Computed values

| Formula | Space group | System | observed | Theory | Remark | Result |
|---|---|---|---|---|---|---|
| GeCSi4 | C2221 | - | - | PET-OMAD-S (machine-learned potential) | - | volume 16.3 Å³/atom |
| Fe2P | P-62m | Ni substituting for Fe (15-fold site), 8.33% Ni | - | PBEsol | - | lattice constant a 5.720 Å; lattice constant c 3.398 Å; mean distance from the doped site to its 15 nearest neighbours 2.651 Å; change in volume per atom -0.039 % |
| Al3Ag | - | (111)-oriented slab, ~9 Å thick, outermost Ag replaced by Ga | - | PBEsol | - | mean distance to the nearest neighbour 2.816 Å; height between the outermost atoms 6.967 Å; distance from a replaced site to the nearest atom of the rest of the film 2.849 Å |
| LiRhAl2 | Fm-3m | Ge substituting for Al, 1 in 16 | - | vdW-DF-cx | - | density of states within about 0.4 eV of the Fermi level 0.360 states/eV per atom |
| Mg3ZnS4 | P4/mmm | (110) surface, 7.6 Å film | - | MACE-MPA-0 (machine-learned potential) | - | surface energy 0.36 J/m2 |
| TiCrC2 | R-3m | Hf substituting for Ti, 1 in 7 | - | r2SCAN | doubtful: the cells may be in different spin or electronic states, so their differences needn't come from the stated change | density of states within about 0.4 eV of the Fermi level 0.436 states/eV per atom |
| Ni6MnSe8 | Fm-3m | - | - | PBEsol | - | density of states within about 0.4 eV of the Fermi level 0.841 states/eV per atom; spin polarisation near the Fermi level 3.68 %; largest spin moment on one atom 3.069 μB |
| rock-salt KI(001) | - | d_slab = 14.0 Å | bulk KI (rocksalt, Fm-3m): band gap 6.0 eV | PBEsol | - | theoretical smallest direct gap 3.988 eV |
| YLuB4C4 | P4/m | - | - | r2SCAN+rVV10 | - | density of states within about 0.4 eV of the Fermi level 0.159 states/eV per atom |
| TiRh | R-3m | (11-20) surface, 5.9 Å film | - | PBEsol | - | work function 3.93 eV |
| FeNi3B4(010) | Amm2 | d_slab = 5.7 Å | - | r2SCAN | doubtful: it includes the strain energy of another functional's geometry | surface energy 2.70 J/m2 |
| Al2NP | R-3m | neutral N-site vacancy, cell size N_atoms = 28 | - | PBEsol | - | density of states within about 0.4 eV of the Fermi level 0.321 states/eV per atom |
| MnNiAs2O6 | R3m | - | - | LDA | - | volume 11.3 Å³/atom |
| alpha-NiS(10-10) | P63/mmc | d_slab = 9.0 Å | - | PBE | - | surface energy 0.44 J/m2 |
| ε-Au3In(100) | - | d_slab = 9.4 Å | - | PBEsol | - | mean distance to the nearest neighbour 2.900 Å; distance between the film's outermost nuclei 7.507 Å; shortest distance between two atoms 2.884 Å |
| Sc2CSe | R3m | - | - | PBE | - | volume 21.3 Å³/atom |
| B3As2Sb | P3m1 | (11-20) surface, 5.2 Å film | - | HSEsol | - | theoretical band gap 0.00 eV |
| gahnite (ZnAl2O4) | - | neutral Al-site vacancy, cell size N_atoms = 28 | - | PBE | - | net spin moment of the cell 3.001 μB; largest spin moment on one atom 0.372 μB |
| InGa5Sc2N8 | P-42m | neutral Sc-on-Ga antisite (site 2 of 2), cell size N_atoms = 32 | - | PBEsol | - | mean outward shift of the defect site's first shell of neighbours 0.094 Å; largest shift of a host atom 0.094 Å |
| VTaC2(10-10) | R-3m | d_slab = 3.5 Å | - | PBEsol | - | density of states within about 0.2 eV of the Fermi level 0.593 states/eV per atom |
| LaYAl2O6 | R32 | - | - | PBE | - | electron effective mass 1.45 m_e |
| MgZnO2(11-20) | R3m | d_slab = 9.7 Å | - | HSE06 | - | ionization potential 6.61 eV |
| delta-Ni2Al3(10-10) | - | d_slab = 3.5 Å | - | PBE | - | density of states within about 0.2 eV of the Fermi level 0.704 states/eV per atom |
| Ta5AuS | F-43m | neutral interstitial S, 28-atom supercell, elemental reference states | - | PBE | - | formation energy -0.05 eV |
| AuCuSn2 | P-3m1 | (11-20) surface, 6.5 Å film | - | PBE | - | surface energy 0.71 J/m2 |
| Pb2STe(11-20) | P3m1 | d_slab = 4.3 Å | - | PBEsol | - | electron affinity 3.69 eV |
| Sr2Ca2AsPBr2 | I4/mmm | - | - | PBEsol | - | volume 27.9 Å³/atom |
| Ga3Al5Sb2As6 | Cm | - | - | PBE | - | theoretical band gap 0.56 eV |
| 1T-SnSSe | - | - | SnSSe (alloy, P-3m1): band gap 1.59 eV (nanostructure, diffuse reflectance) | r2SCAN+D3(BJ) | - | theoretical band gap 1.23 eV |
| AlB2N3 | Cmc21 | neutral interstitial N, 48-atom supercell, elemental reference states | - | PBE | - | formation energy 4.27 eV |
| Cs2PtF6 | Fm-3m | - | - | PET-MAD-S 1.6 (machine-learned potential) | - | formation energy -2.43 eV/atom |
| Al2AsSb | P-4m2 | (100) surface, 6.4 Å film | - | PBE | - | mean distance to the nearest neighbour 2.563 Å; distance between the film's outermost nuclei 4.921 Å; shortest distance between two atoms 2.480 Å |